First-principles data

PET-MAD-S 1.6 (machine-learned potential) gives RuVGe (P$\bar{6}$m2, hexagonal) (same cell size and shape as NbRuGe) (remark: without LO-TO splitting) a highest optical phonon frequency at Γ of 236 cm^-1.

r2SCAN meta-GGA gives K$_{2}$O (Pnma, orthorhombic) a cell volume per atom of 19.8 A^3/atom. In the lab, K2O (Fm-3m) shows a volume of 22.22 Å³/atom (diffraction).

vdW-DF3-opt2 gives SnC$_{2}$N$_{4}$ (Pn$\bar{3}$m, cubic) a formation energy per atom of 0.41 eV atom⁻¹.

HSE06 hybrid DFT predicts that ordered Mg$_{0.2}$Cd$_{0.8}$S (R3m, rhombohedral) (-2.4% (11$\bar{2}$0) biaxial strain) has a cell volume per atom of 24.3 A^3/atom.

DFT (PBEsol) gives WTi$_{2}$C$_{2}$Si (P$\bar{6}$m2, hexagonal) an incompressibility of 229 GPa.

DFT-LDA predicts that SnCs$_{2}$H$_{6}$ (P$\bar{3}$m1, trigonal) has an incompressibility of 22 GPa.

r2SCAN meta-GGA predicts that Y2CuGa (Fm-3m) has a lattice parameter along the a axis of 7.058 Å, a crystallographic density D$_{x}$ of 5.876 g/cm³ and an average nearest-neighbor distance of 3.056 Å.

HSE12 predicts that cubic Laves phase Cr$_{2}$Ti (shear strain of +3.38% between the [001] and [110] directions) (remark: without LO-TO splitting) has a highest optical phonon frequency at Γ of 410 cm^-1.

PBEsol+D3(BJ) gives Cd$_{3}$SbBr$_{2}$Cl (Pm, monoclinic) (remark: doubtful: it includes the strain energy of another functional's geometry) a formation energy referenced to the Pm phases of Cd$_{3}$SbBr$_{3}$ and Cd$_{3}$SbCl$_{3}$ of 3.803 meV atom⁻¹.

DFT-LDA gives In$_{4}$AlAs$_{2}$Bi$_{3}$ (Imm2, orthorhombic) a density of states N(E) averaged over approximately E$_{F}$ ± 0.2 eV of 0.049 states/eV per atom.

r²SCAN+SOC gives Y3PdIn2 (P-3m1) a density of states N(E) averaged over approximately E$_{F}$ ± 0.2 eV of 0.633 states/eV per atom.

r2SCAN meta-GGA gives Al$_{2}$Pd (Fm$\bar{3}$m, cubic) (+3.6% (001) biaxial strain) a cell volume per atom of 17.7 A^3/atom.

DFT (PBEsol) gives TaAu3Zn2 (P4/mmm) (on the lattice of TaCu3Zn2) a phonon resistivity ρ$_{ph}$ perpendicular to c at T = 300 K of 5.208 micro-ohm cm, a phonon resistivity ρ$_{ph}$ parallel to c at T = 300 K of 10.51 micro-ohm cm, an electron-phonon coupling constant λ of 0.299 and a 300 K electron mean free path of 15.99 nm.

B1WC predicts that β-Al2TiO5 (Cmcm) (+1.2% uniaxial strain along [010]) has a calculated energy band gap of 4.56 eV.

DFT (PBEsol) predicts that BeZn2CdSe4 (P-42m) (on the lattice of BeZn2CdS4) has a calculated E$_{g}$ (direct) of 1.931 eV.

r2SCAN meta-GGA gives GaNi$_{2}$Cu$_{2}$Zr (Imm2, orthorhombic) (remark: doubtful: the cell and its end members may not have kept one structure) a formation energy referenced to the F$\bar{4}$3m phases of ZrNi$_{4}$Ga and ZrCu$_{4}$Ga of -19.97 meV atom⁻¹.